We ran MS2 on MgZnTe2 (space group No. 115) (+1% biaxial strain parallel to (001), zero out-of-plane strain) and found that its electron effective mass is 0.16 m_0. We ran LAK on B1 PbS (at 3 GPa) and found that its atomic volume is 27 Å3/atom. Experiment gives PbS (Fm-3m) at ambient pressure a volume of 25.98 Å³/atom (200 K, diffraction). We ran DFT (PBEsol) on VN (space group No. 187) (keeping the TaN lattice) and found that its B_0 is 98 GPa. Experiment gives VN (Fm-3m) a bulk modulus of 267.7 GPa (film, from elastic constants measured by line-focus acoustic microscopy). When rock-salt ZnO (space group Fm-3m) is calculated with GW (G0W0@PBE), the calculated E_gap is 2.2 eV. Experimentally, ZnO (wurtzite, P63mc) has a band gap of 3.2 eV. We ran DFT (PBE) on hexagonal CdSe and found that its single-crystal elastic constant C33 is 73.65 GPa, its single-crystal elastic constant C44 is 12.60 GPa, its Poisson's ratio (Voigt–Reuss–Hill average) is 0.353, its v_L (polycrystal) is 3.474 km s⁻¹, its polycrystalline transverse sound velocity is 1.656 km s⁻¹ and its θ_D from elastic constants is 178.8 K. As measured, it has a C33 of 81.7 GPa (hexagonal, 298 K, ultrasound), a C44 of 13.17 GPa (hexagonal, single crystal, constant electric field), a Poisson's ratio of 0.37, a longitudinal speed of sound of 3.57 km/s (single crystal, low temperature, resonant Brillouin scattering), a transverse speed of sound of 1.59 km/s and a Debye temperature of 181 K. When HfSi2 (space group No. 63) (keeping the TiSi2 lattice) is calculated with DFT-LDA, the calculated E_gap is 0.0 eV. When unstrained HfSi2 (Cmcm) is measured, the band gap is 0 eV (metallic, no gap). When B1 NaF is calculated with DFT (PBEsol), the atomic volume is 12 Å3/atom. In the lab, it shows a volume of 12.44 Å³/atom (303 K, diffraction). When MgZnSe2 (space group No. 156) is calculated with DFT (PBEsol), the E_form is -0.9 eV atom⁻¹. When GeSi2 (space group No. 156) is calculated with DFT (PBEsol) (remark: without LO-TO splitting), the ω_max(Γ) is 485 cm⁻¹. When KCdBi (space group No. 129) (keeping the KCdSb lattice) is calculated with hybrid DFT (HSE06), the calculated E_gap is 0.0 eV. We ran PET-OMAD-S (machine-learned potential) on PtAu (space group No. 123) and found that its atomic volume is 16 Å3/atom. We ran DFT (PBEsol) on TaMo5Pt2 (space group No. 115) and found that its B_0 is 277 GPa. When Cs2AgSbCl6 double perovskite (space group Fm-3m) (+2.4% biaxial strain in the (111) plane) is calculated with WC, the harmonic average of the effective mass of holes over crystal directions is 0.360 m_0, the strain energy is 3.949 meV atom⁻¹ and the mean in-plane stress (negative in compression) is 0.875 GPa. We ran DFT (r2SCAN) on Al3P2As (space group No. 156) and found that its calculated E_g (direct) is 2.890 eV. When ZrTiC2 (space group No. 129) (superlattice with a 2 + 2 repeat) is calculated with DFT (PBEsol), the B_0 is 243 GPa. When delafossite ScCuO2 (space group No. 166) is calculated with DFT (PBEsol), the atomic volume is 13 Å3/atom. Measurements on it find a volume of 12.75 Å³/atom (diffraction). When PtCuAl2 (space group No. 156) is calculated with DFT (PBEsol) (remark: without LO-TO splitting), the ω_max(Γ) is 367 cm⁻¹. We ran DFT (PBEsol) on NiCuGa (space group P3m1) and found that its N(E) within ~0.2 eV of E_F is 0.561 states/eV per atom, its mean Fermi velocity ⟨v_F⟩ is 4.776 10⁵ m/s, its Voigt–Reuss–Hill shear modulus is 45.93 GPa, its E_Hill is 125.0 GPa, its single-crystal elastic constant C11 is 200.3 GPa and its single-crystal elastic constant C12 is 121.8 GPa. When Co3OsAl4 (space group No. 229) is calculated with DFT-LDA, the E_form is -0.6 eV atom⁻¹. We ran DFT (r2SCAN) on Cd2HgS3 (space group P3m1) and found that its calculated E_g (direct) is 0.636 eV. We ran PET-MAD-S 1.6 (machine-learned potential) on RuNbN2 (space group No. 164) (remark: without LO-TO splitting) and found that its ω_max(Γ) is 640 cm⁻¹. When RhIrAl2 (space group No. 123) is calculated with PET-OMAD-S (machine-learned potential), the B_0 is 208 GPa. We ran DFT-LDA on ZrHfN2 (space group No. 166) and found that its E_form is -2.2 eV atom⁻¹. When Ta2WN3 (space group No. 189) is calculated with DFT (r2SCAN), the lowest optical-branch frequency at the BZ center (negative for an imaginary mode) is 151.4 cm⁻¹.